Calculated properties

1. YTlSe2 (P63/mmc): DFT (r2SCAN) lattice parameter a 4.159 Å, c-axis lattice parameter 15.56 Å, crystal density 6.429 g cm⁻³, mean distance to the closest neighbouring atom 2.991 Å, minimum first-shell distance around Y 2.878 Å, maximum first-shell Y–neighbour separation r_max 2.878 Å; vs experimental value: YTlSe2 (monoclinic): density = 6.34 g/cm³ (X-ray)
2. Li2LaInO4 (I-42m): DFT (PBEsol) polycrystalline shear modulus in the Voigt-Reuss-Hill approximation 32.90 GPa, aggregate Young's modulus Y (VRH) 88.31 GPa, elastic stiffness c11 224.9 GPa, elastic stiffness c12 68.47 GPa, elastic stiffness c13 56.93 GPa
3. MoTiAl2 (P4/mmm): hybrid DFT (HSE06) N(E) within ~0.2 eV of E_F 0.467 states/eV per atom, average v_F 4.611 10⁵ m/s
4. CsRbF2 (P4/mmm): DFT (r2SCAN) (remark: doubtful) hole effective mass (harmonic mean over directions) 2.906 m₀
5. Ba2TlSbO6 (I4/m): hybrid DFT (HSE06) (remark: doubtful: the cell is unstable against strain in DFT) polycrystalline shear modulus in the Voigt-Reuss-Hill approximation 39.18 GPa, aggregate Young's modulus Y (VRH) 107.2 GPa, elastic stiffness c11 222.0 GPa, elastic stiffness c12 83.77 GPa, elastic stiffness c13 102.9 GPa, elastic stiffness c33 192.1 GPa
6. Mg2ZnIn (Cmmm), using the Mg2AuIn cell parameters: DFT (r2SCAN) N(E) within ~0.2 eV of E_F 0.372 states/eV per atom, direction-averaged Drude plasma frequency 9.041 eV, ρ_0λ averaged over transport directions 8.445 10⁻¹⁶ Ω m²
7. In2Ga2N3As (Pmm2): DFT-LDA N(E) within ~0.2 eV of E_F 0.111 states/eV per atom
8. MoAlSi (P3212), on the lattice of TaAlSi: N12 N(E) within ~0.2 eV of E_F 0.591 states/eV per atom
9. YLu2F3Br6 (C2/m), uniaxially strained by +0.5% along [001]: CAM-B3LYP+SOC calculated band gap E_g 7.72 eV
10. ZrRh3B (Pm-3m): DFT-LDA (remark: without LO-TO splitting) maximum zone-center phonon frequency (no LO-TO splitting) 607 1/cm
11. Y6In2GaP3 (C2/m): DFT (PBEsol) N(E) within ~0.4 eV of E_F 0.493 states/eV per atom, polycrystalline shear modulus in the Voigt-Reuss-Hill approximation 35.04 GPa, aggregate Young's modulus Y (VRH) 89.42 GPa, highest zone-center phonon frequency of the computed cell 315.1 1/cm, energy relative to the composition-weighted average of Y2InP and Y2GaP in their R-3m forms 10.37 meV per atom, Poisson's ratio (Voigt–Reuss–Hill average) 0.276
12. NaAlSiO4 (I-4): PET-MAD-S 1.6 (machine-learned potential) polycrystalline shear modulus in the Voigt-Reuss-Hill approximation 36.49 GPa, aggregate Young's modulus Y (VRH) 90.48 GPa, elastic stiffness c11 114.1 GPa, elastic stiffness c12 19.16 GPa, elastic stiffness c13 42.00 GPa, elastic stiffness c33 87.14 GPa; vs experimental value: NaAlSiO4 (nepheline, P63): shear modulus = 31.2 GPa (natural mineral, Vishnevya Mts), Young's modulus = 77.4 GPa (natural mineral, Vishnevya Mts)
13. half-Heusler TiPdSn: hybrid DFT (HSE06) volume per atom 19.3 Å³/atom
14. Ca2RhSi (Amm2): PET-OMAD-S (machine-learned potential) polycrystalline shear modulus in the Voigt-Reuss-Hill approximation 20.66 GPa, aggregate Young's modulus Y (VRH) 54.51 GPa, Poisson's ratio (Voigt–Reuss–Hill average) 0.319, polycrystalline longitudinal elastic wave velocity v_l 4.535 km/s, polycrystalline transverse sound velocity 2.337 km/s, elastic Debye temperature θ_D 273.3 K
15. Ta4Nb4MnFe (Cmmm): HISS volume per atom 16.4 Å³/atom
16. CsTlIn2I4 (P2/m), uniaxially strained by +1% along [010]: DFT (r2SCAN) relative permittivity ε_r (electronic contribution, averaged over directions) 4.710, n_∞ (orientational average) 2.170
17. Be6S5O (P31m), biaxially strained by -0.8% in the (0001) plane: DFT (r2SCAN) (remark: without LO-TO splitting) maximum zone-center phonon frequency (no LO-TO splitting) 681 1/cm
18. Ca2GeS3 (P-3m1): DFT (PBEsol) (remark: without LO-TO splitting) maximum zone-center phonon frequency (no LO-TO splitting) 307 1/cm
19. CdZnSe2 (Cm): hybrid DFT (HSE06) calculated direct band gap 1.785 eV; vs experimental value: CdZnSe2 (alloy, F-43m): band gap = 2.1 eV (experimental value quoted from Adachi's 2009 compilation)
20. SnSiGe2 (Pmm2): hybrid DFT (HSE06) volume per atom 24.9 Å³/atom
21. BiSb3Nb4O16 (P1): N12 (remark: doubtful: the cell isn't fully relaxed) calculated direct band gap 2.405 eV
22. Ca2MgPAs (Cmc21): PET-OMat-S (machine-learned potential) polycrystalline shear modulus in the Voigt-Reuss-Hill approximation 29.45 GPa, aggregate Young's modulus Y (VRH) 72.87 GPa, Poisson's ratio (Voigt–Reuss–Hill average) 0.237, polycrystalline longitudinal elastic wave velocity v_l 5.509 km/s, polycrystalline transverse sound velocity 3.234 km/s, elastic Debye temperature θ_D 365.9 K
23. Zn2SnS4 (I-42m): PET-OMat-S (machine-learned potential) elastic stiffness c44 31.26 GPa, highest zone-center phonon frequency of the computed cell 333.7 1/cm, Poisson's ratio (Voigt–Reuss–Hill average) 0.242, polycrystalline longitudinal elastic wave velocity v_l 4.101 km/s, polycrystalline transverse sound velocity 2.394 km/s, elastic Debye temperature θ_D 276.7 K
24. TaMoPtNi (Pmmm): DFT (PBEsol) N(E) within ~0.2 eV of E_F 0.756 states/eV per atom, average v_F 3.813 10⁵ m/s, polycrystalline shear modulus in the Voigt-Reuss-Hill approximation 116.0 GPa, aggregate Young's modulus Y (VRH) 303.6 GPa, direction-averaged Drude plasma frequency 5.349 eV, ρ_0λ averaged over transport directions 9.267 10⁻¹⁶ Ω m²